First-principles data

1. Hf$_2$CSi in Imm2: DFT-r2SCAN D(E) averaged from about 0.2 eV below to about 0.2 eV above E$_F$ 0.683 states/eV per atom, average v$_F$ 3.427 10⁵ m/s
2. rock-salt BaSe in Fm$\bar{3}$m: PBE0@PBE calculated smallest direct gap 3.772 eV; vs experiment: smallest direct gap = 3.66 eV (NaCl type, single crystal, 2 K, direct gap at X point)
3. SnAgF$_6$ in P$\bar{1}$: PBE+D3(BJ) (remark: doubtful: it includes the strain energy of another functional's geometry) heat of formation -1.93 eV atom⁻¹
4. Bi$_2$Ga$_2$CaBa in P2/m, +2.4% axial strain along [100] at fixed cross-section: DFT-PBE D(E) averaged from about 0.2 eV below to about 0.2 eV above E$_F$ 0.358 states/eV per atom
5. Al$_4$Ga$_3$PAs$_6$ in Cm, (100) biaxial strain, ε = -2%: DFT-PBE lattice constant a 13.51 Å, b 3.955 Å, unit cell dimension c 11.86 Å, mass per unit volume 4.199 g/cm^3, mean nearest-neighbour (NN) spacing 2.428 Å, shortest As–X distance (X in the first shell) 2.442 Å
6. Ta$_2$S$_5$ in C2/m: DFT-PBEsol (remark: doubtful) unit cell dimension c 4.958 Å, first-shell Ta bond distance (max.) 2.779 Å
7. TaAs in P6$_3$/mmc: DFT-PBEsol mean atomic volume 17.0 Å³/atom
8. B2 AuMg in Pm$\bar{3}$m: DFT-PBEsol mean atomic volume 17.3 Å³/atom; vs experiment: volume = 17.31 Å³/atom (diffraction)
9. MoTiSi$_2$ in P2$_1$/m, uniaxially strained by -3.6% along [001]: MACE-MPA-0 (machine-learned potential) (remark: doubtful: it relaxed to a cell whose proportions differ from the given one's by over 8%) mean atomic volume 14.3 Å³/atom
10. Sn$_2$Si$_3$CGe$_4$ in Imm2: SCAN calculated band gap 0.00 eV
11. In2GaAlS6 in P-6m2, #187: DFT-PBEsol lattice constant a 3.948 Å, unit cell dimension c 15.30 Å, mass per unit volume 4.171 g/cm^3, mean nearest-neighbour (NN) spacing 2.429 Å, shortest S–X distance (X in the first shell) 2.279 Å, first-shell S bond distance (max.) 2.655 Å
12. Au$_8$HfCaSb$_4$ in C2/m: DFT-PBE average nearest-neighbor distance at the 16-coordinate Ca site 3.514 Å
13. WMo3Se8 in P-6m2: HSEsol calculated smallest direct gap 1.683 eV
14. Ti$_2$AlCuO$_6$ in R3: DFT-PBE VRH shear modulus G 74.82 GPa, VRH Young's modulus 197.9 GPa, elastic stiffness constant C$_{11}$ 326.1 GPa, elastic stiffness constant C$_{12}$ 170.8 GPa, elastic stiffness constant C$_{13}$ 105.2 GPa
15. GeZn$_6$O$_7$ in C2/m: DFT (LDA) hole effective mass (harmonic mean over directions) 1.165 mₑ
16. VZr$_2$HfN$_4$ in Pmm2, ferromagnetic: DFT-r2SCAN (remark: doubtful: it includes the strain energy of another functional's geometry) heat of formation -1.81 eV atom⁻¹
17. ZnHgS2 in P-4m2: DFT-PBEsol electron band mass 0.07 mₑ
18. InGaN$_2$ in P4/mmm, at the lattice parameters of ScInN$_2$: PET-OMat-S (machine-learned potential) bulk modulus K 130 GPa
19. WC-type VC: DFT (LDA) electronic DOS g(E$_F$) 1.089 states/eV per atom, average v$_F$ 2.667 10⁵ m/s, E − E$_{rocksalt}$ 378.4 meV per atom
20. Ag4PdNiSn2 in Pm, -1% biaxial strain in the (001) plane: DFT-PBEsol mean atomic volume 16.5 Å³/atom
21. GeSbCl in P3m1: DFT-PBE (remark: without LO-TO splitting) highest phonon wavenumber at q = 0 (without LO–TO splitting) 199 cm⁻¹
22. Mn$_2$P in P$\bar{6}$2m, ferromagnetic: DFT (LDA) (remark: doubtful: the average over energy may be far from the value at the Fermi level itself, and can even change the other way) D(E) averaged from about 0.2 eV below to about 0.2 eV above E$_F$ 0.990 states/eV per atom
23. MoHfTe$_4$, ultrathin sheet, strained +1.6% along both in-plane axes: LAK calculated band gap 0.00 eV
24. stishovite (SiO$_2$), at 4 gigapascals: vdW-DF mean atomic volume 8.1 Å³/atom; vs experiment: SiO2 (P42/mnm) at ambient pressure: volume = 7.79 Å³/atom (diffraction)
25. TaTiSn$_2$O$_6$ in Pmm2, (001) biaxial strain, ε = +2%: DFT-r2SCAN lattice constant a 4.055 Å, b 8.185 Å, unit cell dimension c 3.996 Å, mass per unit volume 7.040 g/cm^3, mean nearest-neighbour (NN) spacing 2.015 Å, lattice strain perpendicular to the (001) planes -2.877 %
26. InGaYN$_3$ in P3m1, at the lattice parameters of YScInN$_3$: GW (G0W0@PBE) calculated band gap 1.43 eV
27. AlGa$_3$AsSb$_3$ in R3m, (0001) biaxial strain, ε = -1.5%: PET-MAD-S 1.6+D3(BJ) (machine-learned potential) mean atomic volume 26.3 Å³/atom
28. Pb$_2$Si$_3$Ge$_5$ in I$\bar{4}$m2: PET-MAD-S 1.6 (machine-learned potential) lowest Γ-point phonon frequency excluding acoustic modes (imaginary reported as negative) 34.96 cm⁻¹
29. TiN: AM05 mean atomic volume 9.3 Å³/atom; vs experiment: volume = 9.51 Å³/atom (diffraction)
30. WC-type MoC, at 6 gigapascals: DFT-PBE (remark: without LO-TO splitting) highest phonon wavenumber at q = 0 (without LO–TO splitting) 607 cm⁻¹
31. Pb$_4$AgO$_4$Cl, ultrathin sheet, strained +0.5% along both in-plane axes: DFT-PBE mean nearest-neighbour (NN) spacing 2.307 Å, geometric thickness (center to center of the outermost atoms) 5.902 Å, shortest Cl–X distance (X in the first shell) 2.475 Å, first-shell Cl bond distance (max.) 2.475 Å
32. GaIn$_2$Te$_4$ in P3m1: PBE+D3(BJ) heat of formation -0.20 eV atom⁻¹